Computed values

According to PBEsol, Li2AuBi (#216) (pressure: 2.5 GPa) has a mean density of states in a window of roughly ±0.2 eV centred on EF of 0.116 states/eV per atom.

At the PBE level, IrCu6Al (#166) (-1% isotropic strain within the (0001) plane) shows a mean density of states in a window of roughly ±0.2 eV centred on EF of 0.508 states/eV per atom.

At the PBEsol level, Mn2CoNi (#47) shows an a-axis lattice constant of 2.453 Å, a length of lattice vector b of 3.511 Å, a c-axis length of 4.909 Å, a ρ of 8.934 g/cm3, a nearest-neighbor distance averaged over all atoms of 2.434 Å and a d_min(Ni–first shell) of 2.453 Å.

According to PET-OMat-S (machine-learned potential), Fe2Co3Ni2 (#107) (uniaxially strained by +1.2% along [110]) has a V/N of 11 Å^3/atom.

According to PW91, Fe2Co2Pd3Ni (#10) (-1.6% isotropic strain within the (001) plane) has a mean density of states in a window of roughly ±0.2 eV centred on EF of 0.860 states/eV per atom, a spin polarisation in the vicinity of the Fermi level of -69.49 %, a maximum atom-resolved spin moment of 3.034 μ_B, a total energy per atom referenced to zero strain of 7.429 meV atom⁻¹ and a mean in-plane stress (negative in compression) of -6.352 GPa.

According to LDA, Ta2VN3 (#189) has a mean density of states in a window of roughly ±0.2 eV centred on EF of 0.210 states/eV per atom.

Experimentally, unstrained Nb2O5 (orthorhombic, Pbam) has a band gap of 3.5 eV. At the HSE06@PBE level, niobium pentoxide (#59) (uniaxially strained by -1% along [001]) shows a calculated minimum direct energy gap of 4.710 eV.

In the lab, SrCoO3 (Pm-3m) shows a saturation moment per atom of 0.5 μB (cubic perovskite). At the PBEsol level, cubic perovskite strontium cobaltite (#221) shows a magnetic moment per atom of 0.5 μB per atom.